formula, space group, case, theory, result, observed
antifluorite potassium telluride, -, ε_biax = +1% in the (001) plane, DFT (PBEsol), "shear modulus (Hill average) 6.95 GPa; Young's modulus (Hill average) 17.82 GPa; energy relative to the unstrained cell 0.510 meV/atom; mean in-plane stress, positive in tension 0.258 GPa; Poisson's ratio (Hill average) 0.283", -
Sc3BTl, "Pm-3m, No. 221", -, PET-OMAD-S (machine-learned potential), shear modulus (Hill average) 49.04 GPa; Young's modulus (Hill average) 120.6 GPa; elastic constant C11 160.3 GPa; elastic constant C12 31.17 GPa; elastic constant C44 40.74 GPa; Poisson's ratio (Hill average) 0.229, -
Ga2Se3, R-3c, -, PET-OMAD-S (machine-learned potential), shear modulus (Hill average) 16.18 GPa; Young's modulus (Hill average) 45.16 GPa; elastic constant C11 110.5 GPa; elastic constant C12 68.52 GPa; elastic constant C13 44.73 GPa; elastic constant C33 113.5 GPa, Ga2Se3 (F-43m): Young's modulus = 60.5 GPa (Berkovich nanoindentation)
rocksalt barium telluride, -, under 1 GPa, DFT (PBEsol), shear modulus (Hill average) 18.74 GPa; Young's modulus (Hill average) 48.02 GPa; elastic constant C11 90.26 GPa; elastic constant C12 9.77 GPa; elastic constant C44 10.60 GPa, -
hexagonal lanthanum(III) bromide, -, -, RPBE, shear modulus (Hill average) 10.64 GPa; Young's modulus (Hill average) 27.56 GPa; elastic constant C11 29.64 GPa; elastic constant C12 11.26 GPa; elastic constant C13 23.92 GPa, -
silicon diselenide, "P41212, No. 92", -, PET-OMAD-S (machine-learned potential), shear modulus (Hill average) 16.14 GPa; Young's modulus (Hill average) 37.20 GPa; elastic constant C11 52.06 GPa; elastic constant C12 3.55 GPa; elastic constant C13 9.64 GPa; elastic constant C33 21.23 GPa, -
zincblende gallium(III) phosphide, "F-43m, No. 216", -, DFT (PBEsol), shear modulus (Hill average) 53.54 GPa; Young's modulus (Hill average) 132.8 GPa; elastic constant C11 135.4 GPa; elastic constant C12 60.42 GPa; elastic constant C44 67.95 GPa, "shear modulus = 56.5 GPa, Young's modulus = 139 GPa (polycrystal, 298 K), C11 = 141.2 GPa (zincblende, single crystal, 300 K, n-type, 1-8e16 cm-3), C12 = 62.03 GPa (zinc blende, 300 K), C44 = 70.3 GPa (298 K)"
rock-salt SnTe, Fm-3m, -, DFT (PBE), shear modulus (Hill average) 27.78 GPa; Young's modulus (Hill average) 68.06 GPa; elastic constant C11 116.6 GPa; elastic constant C12 3.59 GPa; elastic constant C44 16.52 GPa; Poisson's ratio (Hill average) 0.225, "shear modulus = 20.8 GPa (isotropic average of measured elastic constants), Young's modulus = 51.2 GPa (ultrasonic pulse echo), C11 = 112.5 GPa (298 K), C12 = 2.1 GPa (cubic, 293 K), C44 = 9.69 GPa (298 K), Poisson's ratio = 0.267 (isotropic average of measured elastic constants)"